We ran DFT (LDA) on Bi3AsSeTe5 [Cm] and found that its theoretical smallest valence-to-conduction band gap at the same k-point is 0.148 eV.
When cinnabar-type HgSe [P3221] (+2.25% biaxial strain in the (0001) plane, other dimensions held) is calculated with HSEsol, the theoretical smallest valence-to-conduction band gap at the same k-point is 1.410 eV. Experiment gives unstrained HgSe (F-43m) a band gap of 0.0 eV (zero-gap material).
We ran r2SCANh on ZnO [F-43m] (+3.6% shear strain between [001] and [110]) and found that its theoretical smallest valence-to-conduction band gap at the same k-point is 1.991 eV. In experiments on unstrained ZnO (zinc blende, F-43m), the band gap is 3.27 eV.
We ran DFT-PBEsol on rutile TiO2 [P42/mnm] (+2% uniaxial strain along [100], other dimensions held) and found that its theoretical smallest valence-to-conduction band gap at the same k-point is 1.851 eV. Experiment gives unstrained TiO2 (rutile, P42/mnm) a smallest direct gap of 3.2 eV.
When SnSiO4 [Cmmm] (-0.75% biaxial strain in the (010) plane) is calculated with DFT (LDA), the theoretical smallest valence-to-conduction band gap at the same k-point is 2.264 eV.
We ran DFT-PBEsol on SnZn2O3 [C2] and found that its theoretical smallest valence-to-conduction band gap at the same k-point is 0.619 eV.
We ran GLLB-SC on ordered ZnSn0.5Si0.5O3 [R3] (+0.8% (0001) biaxial strain) and found that its theoretical smallest valence-to-conduction band gap at the same k-point is 4.468 eV.
When CuPt-ordered In0.5Al0.5P (under uniaxial strain of +0.75% in the [11-20] direction) is calculated with HSE06@PBE, the theoretical smallest valence-to-conduction band gap at the same k-point is 2.121 eV. In experiments on In0.5Al0.5P (alloy, F-43m), the smallest direct gap is 2.69 eV (film, 5 K).
When a 2D sheet of TiPt2Se3S3 (using the SnPt2Se3S3 cell parameters) is calculated with HSEsol, the theoretical smallest valence-to-conduction band gap at the same k-point is 0.373 eV.
We ran DFT-PBE on ordered Si0.5Ge0.5O2 [P2_1/c] (+0.75% (001) biaxial strain) and found that its theoretical smallest valence-to-conduction band gap at the same k-point is 2.551 eV.
We ran HSE06@PBE on tungsten sulfide selenide [Cm] and found that its theoretical smallest valence-to-conduction band gap at the same k-point is 1.754 eV. Experiment gives WSeS (alloy, P63/mmc) an optical gap of 1.77 eV (1 layer, micro-photoluminescence peak).
We ran DFT-r2SCAN on scandium orthotantalate [I4_1md] and found that its theoretical smallest valence-to-conduction band gap at the same k-point is 3.972 eV.
We ran DFT-r2SCAN on strontium titanium oxide [P6_3/mmc] (under uniaxial strain of +1% in the [1-100] direction) and found that its theoretical smallest valence-to-conduction band gap at the same k-point is 2.252 eV. In experiments on unstrained SrTiO3 (cubic perovskite, Pm-3m), the smallest direct gap is 3.75 eV (Γ-Γ).
We ran HSE06@PBE on Y2GeSiO7 [Cm] (under uniaxial strain of +3% in the [001] direction) and found that its theoretical smallest valence-to-conduction band gap at the same k-point is 6.313 eV.
We ran revPBE on BaSrZrSnO6 [F-43m] (under uniaxial strain of +3% in the [001] direction) and found that its theoretical smallest valence-to-conduction band gap at the same k-point is 4.148 eV.
We ran HSE06@PBE on ordered MoS0.5Se0.5Te [P3m1] (under biaxial strain of +1.5% in the (0001) plane, other dimensions fixed) (remark: doubtful: the step to a band edge, which was taken from another method's bands, may not hold here) and found that its theoretical smallest valence-to-conduction band gap at the same k-point is 0.807 eV.